[r2SCAN] Li6FeCl8 (Fm-3m): calculated bandgap energy = 1.22 eV
[r2SCAN+rVV10] I2Ni5O12 (P1): net magnetic moment μ = 0.32 μB/atom
[PBE force theorem, Monte Carlo] AlCo2GaRh4 (R-3m), transition: Curie: T_C (magnetic force theorem) = 654 K
[r2SCAN] MnS3Tl4 (P3m1): ρ_calc = 6.82 g/cm3, E_compound − E_competing phases = 29 meV per atom, atomisation energy per atom = 3.13 eV/atom
[PBE] TaN (P6/mmm): average volume per atom = 11.7 A^3/atom; vs expt.: volume 11.31 Å³/atom (diffraction)
[PBE] B8CrMn (P2_12_12): ρ_calc = 4.40 g/cm3, E_compound − E_competing phases = -3 meV per atom, atomisation energy per atom = 6.11 eV/atom, electronic DOS g(E_F) = 0.11 per eV per atom
[LDA] Pd5Si3Sr (Cmcm): calculated bandgap energy = 0.00 eV
[PBEsol] Ba3O9RaTa2 (P321): E_form = -2.98 eV/atom